Compound & Space group & Case & Theory & Remark & Result & experimental value \\
\hline
Ir$_3$Ga$_2$Al & #123 & +1.5% biaxial strain in the (001) plane & r2SCAN meta-GGA & - & lowest optical phonon at the zone centre (negative if imaginary) 65.64 cm⁻¹ & - \\
GeSi$_7$ & #156 & - & r²SCANh & - & calculated smallest direct gap 1.674 eV & - \\
B$_4$PAsSb$_2$ & #160 & +1% uniaxial strain along [11-20] & HSE06 hybrid DFT & - & volume 15.3 Å³ per atom & - \\
Ag$_4$Zn$_2$Ga & #65 & - & PET-OMat-S (machine-learned potential) & - & bulk modulus 76 GPa & - \\
BeZn$_3$S$_2$Se$_2$ & #160 & - & r2SCAN meta-GGA & - & calculated band gap 2.38 eV & - \\
Mg4ZnS4Te & I-4 & - & vdW-DF-cx & doubtful: it includes the strain energy of another functional's geometry & formation energy -1.23 eV per atom & - \\
Cd$_3$ZnSe$_2$Te$_2$ & #160 & - & r2SCAN meta-GGA & - & formation energy -0.65 eV per atom & - \\
Pt$_4$Pd$_6$LiZn & #139 & - & DFT (PBEsol) & - & density of states within about 0.4 eV of the Fermi level 1.123 states/eV per atom; shear modulus (Hill average) 63.93 GPa; Young's modulus (Hill average) 173.0 GPa; elastic constant C11 254.3 GPa; elastic constant C12 180.7 GPa; elastic constant C13 171.3 GPa & - \\
MnAu$_2$ & #71 & - & HSE06 hybrid DFT & - & calculated band gap 0.00 eV & - \\
Mg$_2$Sc$_6$N & #225 & - & mBEEF & - & volume 21.2 Å³ per atom & - \\
HgZn$_3$Se$_4$ & #160 & - & PET-OMat-S (machine-learned potential) & - & mean lattice thermal conductivity at 300 K 2.064 W/(m K); lattice thermal conductivity across the c axis at 300 K 2.655 W/(m K); lattice thermal conductivity along the c axis at 300 K 0.883 W/(m K); mean lattice thermal conductivity at 300 K with a single isotope of each element 2.119 W/(m K) & - \\
Li$_2$GeO$_3$ & #36 & - & r2SCAN meta-GGA & - & volume 10.5 Å³ per atom & volume = 10.66 Å³/atom (diffraction) \\